{"compound": "SmAgS2", "space_group": "R-3m", "method": "DFT (PBEsol)", "atomic volume [A^3/atom]": 20.5}
{"compound": "Ga6PAs2Sb3", "space_group": "P1", "method": "r2SCAN meta-GGA", "atomic volume [A^3/atom]": 25.3}
{"compound": "Tl2WMoO8", "space_group": "Immm", "method": "PET-OMat-S (machine-learned potential)", "atomic volume [A^3/atom]": 13.7}
{"compound": "HgLi2SiS2Se2", "space_group": "Fmm2", "method": "PET-OMat-S (machine-learned potential)", "atomic volume [A^3/atom]": 22.9}
{"compound": "B6P3BiSb2", "space_group": "P3m1", "method": "GAM", "atomic volume [A^3/atom]": 15.1}
{"compound": "CuInS2", "space_group": "R-3m", "method": "MACE-MPA-0+D3(BJ) (machine-learned potential)", "atomic volume [A^3/atom]": 22.4, "lab value": "CuInS2 (I-42d): volume = 21.22 Å³/atom (diffraction)"}
{"compound": "TaFeSb", "space_group": "P63mc", "method": "SCAN+rVV10", "atomic volume [A^3/atom]": 16.6}
{"compound": "PbBrCl", "space_group": "Cmmm", "method": "DFT (PBEsol)", "atomic volume [A^3/atom]": 35.0}
{"compound": "AgRu", "space_group": "Pm-3m", "method": "r2SCAN-L", "atomic volume [A^3/atom]": 15.6}
{"compound": "Ba2TaPt4Si3", "space_group": "P-4m2", "method": "r2SCAN meta-GGA", "atomic volume [A^3/atom]": 20.1}
{"compound": "zinc sulfide (ZnS)", "space_group": "P63mc", "system": "at 2.5 gigapascals", "method": "Stillinger-Weber (force field)", "atomic volume [A^3/atom]": 19.2, "lab value": "ZnS (10-layer polytype, P63mc) at ambient pressure: volume = 19.76 Å³/atom (diffraction)"}
{"compound": "Ga5CoSc", "space_group": "P4/mmm", "method": "r2SCAN+rVV10", "atomic volume [A^3/atom]": 15.6}
{"compound": "Ga2Au2Sr", "space_group": "P4/nmm", "system": "at 4 gigapascals", "method": "HSEsol+SOC", "atomic volume [A^3/atom]": 19.8}
{"compound": "CrTeBr", "space_group": "R3m", "method": "r2SCAN+rVV10", "atomic volume [A^3/atom]": 26.8}
{"compound": "NiLaO3", "space_group": "Pm-3m", "method": "HSE06 hybrid DFT", "atomic volume [A^3/atom]": 10.9, "lab value": "NiLaO3 (R-3c): volume = 11.30 Å³/atom (diffraction)"}
{"compound": "In5Ag", "space_group": "Cmmm", "system": "-0.8% (100) biaxial strain", "method": "PET-OMat-S (machine-learned potential)", "remark": "doubtful: it relaxed to a cell whose proportions differ from the given one's by over 8%", "atomic volume [A^3/atom]": 25.5}